{"formula": "ZrBaB₂O₆", "sg": "C2", "xc": "HSE", "calculated band gap [eV]": 4.4}
{"formula": "calcium fluorotitanate", "sg": "R3̄", "xc": "r²SCAN", "calculated band gap [eV]": 5.4}
{"formula": "GeF2", "sg": "Cmc21", "xc": "DD-r2SCANH with spin-orbit coupling", "calculated band gap [eV]": 7.6}
{"formula": "ZnTl₂Br₄", "sg": "P4₂/mcm", "xc": "r²SCAN", "calculated band gap [eV]": 3.4}
{"formula": "FeRh₂O₅H", "sg": "Imm2", "xc": "r2SCAN+rVV10", "calculated band gap [eV]": 0.4}
{"formula": "lanthanum metaborate", "sg": "R3", "xc": "HSE", "calculated band gap [eV]": 7.2}
{"formula": "CoSr₂O₃Br", "sg": "P2₁/m", "xc": "r2SCAN+U+rVV10", "calculated band gap [eV]": 1.5}
{"formula": "cobalt diphosphide", "sg": "P2₁/c", "xc": "r²SCAN", "calculated band gap [eV]": 0.6, "experiment": "band gap = 0.34 eV (powder, temperature dependence of resistivity)"}
{"formula": "CrMnK₃O₈", "sg": "R3m", "xc": "r²SCAN", "calculated band gap [eV]": 1.1}
{"formula": "PtCoMnZr", "sg": "F4̄3m", "xc": "r²SCAN", "calculated band gap [eV]": 0.0}
{"formula": "MgCm2TiO6", "sg": "R-3", "xc": "HSE", "calculated band gap [eV]": 4.9}
{"formula": "double perovskite WMnCa₂O₆", "xc": "HSE", "calculated band gap [eV]": 3.1}
{"formula": "potassium azide", "sg": "C2/m", "xc": "HSE", "calculated band gap [eV]": 5.3}
{"formula": "lutetium hydride oxide", "sg": "P4/nmm", "xc": "r²SCAN", "calculated band gap [eV]": 2.3}
{"formula": "MnCa₂Ge₂", "sg": "P4/mbm", "xc": "GGA-PBE", "calculated band gap [eV]": 0.0}
{"formula": "OsLaKO₆", "sg": "P312", "xc": "HSE", "calculated band gap [eV]": 2.6}
{"formula": "hexasodium disilicate", "sg": "P1", "xc": "HSE", "calculated band gap [eV]": 4.8}
{"formula": "delafossite copper(I) gallium oxide", "xc": "an optimally tuned hybrid with spin-orbit coupling", "calculated band gap [eV]": 3.0, "experiment": "band gap = 2.55 eV (powder, optical absorption)"}
{"formula": "ZnRbP₃O₉", "sg": "R3", "xc": "an optimally tuned hybrid with spin-orbit coupling", "calculated band gap [eV]": 9.0}
{"formula": "KRbO", "sg": "R3̄m", "xc": "vdW-DF3-opt2", "calculated band gap [eV]": 1.5}
{"formula": "MoFe₉O₁₆", "sg": "P3m1", "xc": "r2SCAN+U", "calculated band gap [eV]": 1.0}
{"formula": "Zn₃Cs₂S₄", "sg": "Ibam", "xc": "HSE", "calculated band gap [eV]": 4.1}
{"formula": "MnCdMg₂Te₄", "sg": "Pnma", "xc": "r2SCAN+rVV10", "calculated band gap [eV]": 2.2}
{"formula": "bismuth orthoarsenate", "sg": "I4₁/a", "xc": "HSE", "calculated band gap [eV]": 4.4}
{"formula": "AgKTe", "sg": "I4₁/amd", "xc": "GGA-PBE", "calculated band gap [eV]": 2.1}
{"formula": "Mg₂SiS₄", "sg": "I4̄2m", "xc": "HSE", "calculated band gap [eV]": 4.8}
{"formula": "Zn₄TlAsSe₄", "sg": "Imm2", "xc": "HSE", "calculated band gap [eV]": 1.1}
{"formula": "ZnSbO₂F", "sg": "P2₁", "xc": "HSE06+D3", "calculated band gap [eV]": 4.0}
{"formula": "NaKRb₂S₄", "sg": "C2", "xc": "r2SCAN+rVV10", "calculated band gap [eV]": 2.3}
{"formula": "BiSrNaO₃", "sg": "Cc", "xc": "HSE", "calculated band gap [eV]": 3.6}
{"formula": "Sc3V2Ga4", "sg": "P63/mcm", "xc": "GGA-PBE", "calculated band gap [eV]": 0.0}
{"formula": "Ba2NH", "sg": "R-3m", "xc": "HSE", "calculated band gap [eV]": 2.0}